r2SCAN meta-GGA run on alpha-GeTe (R3m), +2% biaxial strain in the (0001) plane finished: lattice constant a = 4.271 Å, lattice constant c = 10.81 Å, density = 5.842 g/cm³, mean distance to the nearest neighbour = 2.844 Å, shortest distance from Ge to its first shell of neighbours = 2.844 Å, longest distance from Ge to its first shell of neighbours = 3.295 Å [expt.: unstrained GeTe (R3m): a = 4.16, c = 10.677 Å (powder XRD), density = 6.2 g/cm³ (approximate)]